Simulation summary

crystal	space group	case	experimental value	functional	heat of formation [eV per atom]
ZrSiTe	P4/nmm	-	-	PBEsol	-0.88
sodium silver chloride (NaAgCl₂)	R3̄m	-	-	r2SCAN	-1.36
intermetallic Ta₇Nb₂Pb₂	I4/mmm	-	-	r2SCAN	0.08
tantalum niobium tin carbide (TaNb₂SnC₂)	P6̄m2	spin-paired calculation	-	r2SCAN	-0.48
SrIn₂Se₂S₂	Cccm	-	-	HSEsol	-1.18
niobium molybdenum oxide (Nb₂MoO₆)	P4₂/mnm	-	-	r²SCAN+rVV10	-2.60
Mg₁₆Se₁₃S₃	P6₃/mmc	-	-	r2SCAN	-1.48
intermetallic Ru₂PdPt	P2/m	-	-	r2SCAN	0.02
Zn₃Re₄Si₅O₆N₁₀	R3m	spin-paired calculation	-	r2SCAN	-1.16
orthorhombic CuGeO3	Pmma	-	-	r²SCAN+U	-1.46
Ag₄Si₅O₁₂	I4̄	-	-	r2SCAN	-2.12
MoTe2	R32	-	MoTe2 (P21/m): formation enthalpy = -84 kJ/mol (powder, 298.15 K, quoted from O'Hare and Hope)	r²SCAN+D4	-0.29